Sn4SbTe2S (space group P2/m) / r2SCAN+rVV10 / E_f -0.21 eV atom⁻¹
V4SbS8 (space group F-43m) / r²SCAN / E_f -0.95 eV atom⁻¹
ScRu2Be2 (space group P4/mbm) / r²SCAN / E_f -0.48 eV atom⁻¹
Mg3Pt2Sn2 (space group P63/mmc) / r²SCAN / E_f -0.60 eV atom⁻¹
YSnSi (space group Cmcm) / r²SCAN / E_f -0.60 eV atom⁻¹
NiTeSe (space group Pmn2_1) / r²SCAN / E_f -0.23 eV atom⁻¹
RbHg2Se2I (space group Cmcm) / r2SCAN+rVV10 / E_f -0.66 eV atom⁻¹
Al2(HPO3)3·4H2O (space group P2_1) / r²SCAN / E_f -1.75 eV atom⁻¹
HfTiZn (space group P4/mmm) / r²SCAN / E_f -0.17 eV atom⁻¹
La3ON2 (space group Immm) / r²SCAN / E_f -2.11 eV atom⁻¹
CuMnIrO6 (space group C2/c) / r2SCAN+U / E_f -1.10 eV atom⁻¹
Ba2Pt7Al12 (space group P-6) / r²SCAN / E_f -0.95 eV atom⁻¹
AcPuZrO6 (space group P-31c) / r²SCAN / E_f -3.46 eV atom⁻¹
ScPd4Ga3 (space group R-3m) / r²SCAN / E_f -0.73 eV atom⁻¹
Al2Se3 (space group Cc) / r²SCAN / E_f -1.01 eV atom⁻¹ [measured: formation enthalpy -569 kJ/mol (298 K, thermochemical tables)]
SrMg9Pt2 (space group I4_1/amd) / r²SCAN / E_f -0.41 eV atom⁻¹
Sr2LaPuO6 (space group P2_1/c) / r²SCAN / E_f -3.30 eV atom⁻¹
ScHfIrCu (space group F-43m) / r²SCAN / E_f -0.68 eV atom⁻¹
V2Co9Al (space group P4/mmm) / r²SCAN / E_f -0.07 eV atom⁻¹
FePd12Sb3 (space group P4/mmm) / r²SCAN / E_f -0.31 eV atom⁻¹
Na2AcPuTe4 (space group P2/m) / r2SCAN+rVV10 / E_f -1.50 eV atom⁻¹
Y4Al2S (space group C2/m) / r²SCAN / E_f -0.92 eV atom⁻¹
Ba6Pd2I3Cl (space group C2/m) / r2SCAN+rVV10 / E_f -1.38 eV atom⁻¹
EuHfF7 (space group P2_1) / r²SCAN / E_f -4.02 eV atom⁻¹
Y6Al3O (space group Cmc2_1) / r²SCAN / E_f -0.86 eV atom⁻¹
RbPbCuF6 (space group Imma) / r²SCAN / E_f -2.31 eV atom⁻¹
AgTeSe2 (space group I4/mmm) / r²SCAN / E_f 0.00 eV atom⁻¹
Li6Te2S (space group I4/mmm) / r²SCAN / E_f -1.26 eV atom⁻¹
ordered BaTe0.2Se0.8 (space group Immm) / r2SCAN+rVV10 / E_f -2.33 eV atom⁻¹
Hf2Si (space group P6_3/mmc) / r²SCAN / E_f -0.49 eV atom⁻¹ [measured: Hf2Si (I4/mcm): formation enthalpy -190 kJ/mol, or -0.65 eV/atom (298 K)]
CoTh2Br2 (space group C2/m) / r2SCAN+rVV10 / E_f -1.12 eV atom⁻¹
Sr2Au6Ga3 (space group R-3c) / r²SCAN / E_f -0.60 eV atom⁻¹